Within r²SCAN, triclinic CaGe2O5 (#2) is found to have an average volume per atom of 11 Å³ per atom. Measurements on it find a volume of 11.35 Å³/atom (diffraction).
Within r²SCAN, orthorhombic LiNiMnO4 (#74) is found to have an average volume per atom of 9 Å³ per atom.
monoclinic BaV3O8 (#11) was studied in r²SCAN+U, where its average volume per atom equals 13 Å³ per atom.
Within HSE06, orthorhombic Na5YO4 (#61) is found to have an average volume per atom of 16 Å³ per atom.
Within r²SCAN+rVV10, antiperovskite Sr3GeO (#62) is found to have an average volume per atom of 25 Å³ per atom. Experimentally, it has a volume of 25.73 Å³/atom (diffraction).
rhombohedral Pd4As3Se5 (#146) was studied in r²SCAN, where its average volume per atom equals 20 Å³ per atom.
Within r²SCAN+rVV10, rhombohedral In3Te2 (#166) is found to have an average volume per atom of 34 Å³ per atom.
Within r²SCAN, orthorhombic LaNi3Si2 (#74) is found to have an average volume per atom of 15 Å³ per atom.
tetragonal HgCdBe2S4 (#121) was studied in r²SCAN+rVV10, where its average volume per atom equals 19 Å³ per atom.
Within r²SCAN, tetragonal Ag2InGaS4 (#82) is found to have an average volume per atom of 23 Å³ per atom.
karrooite (MgTi2O5) (Cmcm) was studied in HSE06+D3, where its average volume per atom equals 11 Å³ per atom. Experimentally, it has a volume of 11.37 Å³/atom (diffraction).
Within r²SCAN, tetragonal Hf2Pd3Cu (#99) is found to have an average volume per atom of 16 Å³ per atom.
orthorhombic NiRh6Ga5 (#71) was studied in r²SCAN, where its average volume per atom equals 13 Å³ per atom.
Within HSE06, kesterite-type CZTSe is found to have an average volume per atom of 23 Å³ per atom. In experiments on Cu2ZnSnSe4 (I-42m), the volume is 22.93 Å³/atom (diffraction).
orthorhombic CaPd2Ga (#62) was studied in revTPSS, where its average volume per atom equals 18 Å³ per atom.
Within r²SCANh, orthorhombic La3GaO6 (#36) is found to have an average volume per atom of 16 Å³ per atom.
tetragonal Mg3P2 (magnesium phosphide) (#137) was studied in r²SCAN+rVV10, where its average volume per atom equals 22 Å³ per atom. When Mg3P2 (Pn-3m) is measured, the volume is 20.75 Å³/atom (diffraction).
tetragonal YZr4N5 (#87) was studied in r²SCAN, where its average volume per atom equals 12 Å³ per atom.
Within r²SCAN, zinc-blende beryllium sulfide (#216) is found to have an average volume per atom of 14 Å³ per atom.
Within r²SCAN+U, delafossite copper aluminum oxide (#166) is found to have an average volume per atom of 10 Å³ per atom. Experiment gives it a volume of 10.04 Å³/atom (diffraction).
Dy2Fe3Ni (R-3m) was studied in r²SCAN, where its average volume per atom equals 16 Å³ per atom.
Within r²SCAN+rVV10, tetragonal CuSnIrS4 (#91) is found to have an average volume per atom of 19 Å³ per atom.
Within HSE06, orthorhombic SrSi6N8 (#44) is found to have an average volume per atom of 12 Å³ per atom. When it is measured, the volume is 11.64 Å³/atom (diffraction).
cubic CaPo (calcium polonide) (#225) was studied in r²SCAN, where its average volume per atom equals 35 Å³ per atom.